Computed values

compound & space group & lab value & functional & atomic volume [Å³/atom] \\
\hline
cadmium germanium diphosphide chalcopyrite & - & volume 22.15 Å³/atom (diffraction) & r2SCAN & 22.4 \\
Cu$_3$Mg & P6$_3$/mmc & - & r2SCAN & 13.0 \\
HfNOSY & P3m1 & - & r2SCAN & 15.2 \\
PbMoO$_4$ (lead molybdenum oxide) & P2$_1$/c & PbMoO4 (I41/a): volume 14.88 Å³/atom (diffraction) & r2SCAN & 13.9 \\